At the r²SCAN level, AuZnAl in F-43m shows a computed band gap of 0.00 eV.
According to r²SCAN, K2Se4W in Pnma has an electronic permittivity by r2SCAN of 5.02.
At the r²SCAN, against HSE06's band edges level, substitutional Cu on the Zn site in ordered Mg0.5Zn0.5SiAs2 in I-4 shows a defect's acceptor level, above the valence-band top of 0.51 eV, a defect's deepest level, from the nearer band edge of 0.51 eV, a peak of the defect's emission of 1.19 eV and a defect's classical barrier to capture of 3.32 eV.
According to r²SCAN+rVV10, Lu3GeSe2 in Immm has a magnetic moment of 0.00 μB/atom.
At the r²SCAN level, Ba8O48Sr8ThTi15(100) surface in Imm2 (remark: perhaps lowered by a distortion) shows a surface energy of 1.40 J/m2.
At the r²SCAN level, CdNaS3Sb in C2/c shows a magnetic moment of 0.00 μB/atom.
At the r²SCAN+rVV10 level, Mg6SSe5 in C2/m shows an elongation of the equilibrium shape of 1, a flatness of the equilibrium shape of 1, a share of the equilibrium shape on its main form of face of 67 %, a mean surface energy of the equilibrium shape of 0.528 J/m², a formation energy of a 5 nm particle of -1.407 eV per atom and a sphericity of the equilibrium shape of 0.81.
According to r²SCAN+rVV10, Fe2In2S5 in P2/c has a volume of 21.2 Å³/atom.
At the r²SCAN level, CoNbV in Amm2 shows a density of 8.06 g/cm³, an energy above competing phases of 21 meV/atom, a cohesive energy of 5.39 eV/atom and a states at Fermi level of 0.86 per eV per atom.
According to HSE, GaLa2O6Sc in P21/c has a computed least direct gap of 6.15 eV.
According to r²SCAN, B16OsPt15 in Cm has a density of 14.73 g/cm³, an energy above competing phases of 61 meV/atom, a cohesive energy of 6.17 eV/atom and a states at Fermi level of 0.33 per eV per atom.
According to r²SCAN, a neutral O vacancy in BaIrO3 in C2/c has a change of the net moment by a vacancy of -0.01 μB.
At the HSE level, GeNa2Se3 in P21/c shows a computed band gap of 2.68 eV. As measured, it has a band gap of 2.6 eV (absorption edge in optical transmission).
At the r²SCAN level, TaRhGa in Pnma shows a magnetic moment of 0.00 μB/atom.
According to r²SCAN+rVV10, BCaO4Y(210) surface in Pnma has an ionization potential of 5.71 eV.
According to r²SCAN, Al3ZnZr2(11-20) surface in R-3m has a surface energy of 1.90 J/m2.